Compound	Symmetry	System	Functional	Remark	Result	measured
wurtzite InP	P6_3mc	-	MACE-MPA-0 (machine-learned potential)	-	volume 26.7 Å³ per atom	InP (F-43m): volume 25.03 Å³/atom (diffraction)
Na8SeS3	Pm-3m	-	GGA-PBE	-	lowest optical phonon at the zone centre (negative if imaginary) 96.64 cm⁻¹	-
AgYO2	P6_3/mmc	-	GGA-PBEsol	without LO-TO splitting	highest zone-center phonon 653 cm⁻¹	-
wurtzite MgTe	-	+3% axial strain along [1-100] at fixed cross-section	GGA-PBEsol	-	computed band gap 2.20 eV	unstrained MgTe (β, wurtzite, P63mc): band gap 3.49 eV (direct)